BaLuP2O8 (P-3m1), P = 2 GPa by HSE12s+SOC => cell volume per atom 15.2 Å³/atom
V4Cu5O12 (C2/c) by r2SCAN => cell volume per atom 10.4 Å³/atom
Au3In2 (P-3m1), +1.6% biaxial strain in the (10-10) plane by PBEsol => cell volume per atom 20.8 Å³/atom
Mo2Co3Al (Cmmm) by PBEsol => cell volume per atom 12.2 Å³/atom
COTe (R3m) by rev-vdW-DF2 => cell volume per atom 27.1 Å³/atom
W3MoGe2Si6 (Pm), under uniaxial strain of +2% in the [010] direction by PBEsol => cell volume per atom 14.0 Å³/atom
thiourea (CH4N2S) (Pnma), -1.2% uniaxial strain along [001] by rVV10 => cell volume per atom 10.5 Å³/atom; vs expt.: unstrained CH4N2S (Pnma): volume 11.27 Å³/atom (diffraction)
Zr2Sn (I4/mmm) by LDA => cell volume per atom 21.7 Å³/atom
copper germanium telluride (Cm), atomic ordering with Imm2 symmetry by r2SCAN => cell volume per atom 26.8 Å³/atom
Ta2NbRu3 (P4/mmm), P = 5 GPa by r2SCAN => cell volume per atom 15.6 Å³/atom
C2N2Te3 (Pnma) by r2SCAN+rVV10 => cell volume per atom 25.2 Å³/atom
AgNiCuAl (Pmmm) by optPBE-vdW => cell volume per atom 13.7 Å³/atom